formula	space group	case	functional	remark	volume [Å³ per atom]	measured
RuPtNi2Si4	Pm	-	BLYP	doubtful: it relaxed to a cell whose proportions differ from the given one's by over 8%	14.5	-
Hg<sub>3</sub>Zn<sub>3</sub>S<sub>5</sub>Se	P3m1	-	PBEsol	-	22.7	-
LuScAl2O6	P21/c	-	PBEsol	-	11.0	-
La3TiAl2O9	P4/mmm	-	PBEsol	-	11.2	-
HgAlGaS<sub>4</sub>	P2	-	PBEsol	-	22.2	-
CsGeI<sub>2</sub>Br	Pmmm	-	PBE	-	40.6	-
GeHfO<sub>4</sub>	P-3m1	P3m1-type order, 38% pairs of dissimilar atoms	r²SCAN	-	25.0	GeHfO4 (I41/a): volume 10.34 Å³/atom (diffraction)
rock-salt BaO	Fm-3m	-	PET-OMAD-S (machine-learned potential)	-	20.9	-
Li<sub>6</sub>PBi	P-6m2	biaxial ε<sub>∥</sub> = +1.5%, (0001) plane	PBE	-	18.5	-
GeSn2N4	P21/m	+2% uniaxial strain along [001]	r²SCAN	-	15.4	-
MgMnTe<sub>2</sub>	Cm	uniaxial strain ε = +2.25% along [001]	SevenNet-l3i5 (machine-learned potential)	-	33.8	-
indium nitride (InN)	P6<sub>3</sub>/mmc	-	r²SCAN+rVV10	-	12.9	InN (P63mc): volume 15.39 Å³/atom (diffraction)
HfSiGeO6	P2	-	LDA	-	17.7	-
CoFe2O4	Fd-3m	-1% biaxial strain in the (001) plane	PBEsol	-	9.2	-
IrPd7Ge2Si6	Pm	-	r²SCAN	-	15.0	-
SnMgO<sub>2</sub>	P4mm	-	LDA	-	16.5	-
Hf<sub>3</sub>SnS<sub>8</sub>	P-4m2	-	PBE	-	21.1	-
Li2PdI6	I4/mmm	-	PBE	-	36.3	-
Sn4SSe3	Pm	-	rev-vdW-DF2	-	26.6	-
SnGeSi4N8	Pm	-	PET-OMat-S (machine-learned potential)	-	11.9	-
thortveitite (Sc2Si2O7)	C2/m	-	PBE	-	11.8	volume 11.47 Å³/atom (diffraction)
RbAgO	I4/mmm	-	LDA	-	22.7	volume 23.74 Å³/atom (diffraction)
MnFe2	Fmmm	-3% biaxial strain in the (001) plane	PBE	-	10.8	-
Chevrel-phase NaMo<sub>6</sub>Se<sub>8</sub>	-	biaxial ε<sub>∥</sub> = -1.2%, (0001) plane	PET-MAD-S 1.6 (machine-learned potential)	-	21.0	unstrained NaMo6Se8 (R-3): volume 20.66 Å³/atom (300 K, diffraction)
CsHgBr<sub>3</sub>	P6<sub>3</sub>mc	-	PBEsol	-	34.5	CsHgBr3 (P32): volume 37.04 Å³/atom (296 K, diffraction)
GeSi4C5	Imm2	-	PBEsol	-	10.6	-
Ba2TmVO6	Fm-3m	-	PBE+U	-	14.2	-
WMoO6	P21/m	+1.5% biaxial strain in the (001) plane	rev-vdW-DF2	-	12.8	-
beta-lithium gallate	-	uniaxial strain ε = -1% along [010]	PBEsol	-	10.7	unstrained LiGaO2 (Pna21): volume 10.75 Å³/atom (diffraction)
ordered AgCl<sub>0.5</sub>Br<sub>0.5</sub>	Imma	-	GFN1-xTB (tight binding)	-	23.5	-
Co<sub>7</sub>PtPd<sub>6</sub>	P4/mmm	-	EAM (force field)	-	13.1	-
HfZr<sub>2</sub>Ni<sub>3</sub>Al<sub>3</sub>	Amm2	biaxial ε<sub>∥</sub> = +2.25%, (001) plane	MACE-MPA-0 (machine-learned potential)	-	16.3	-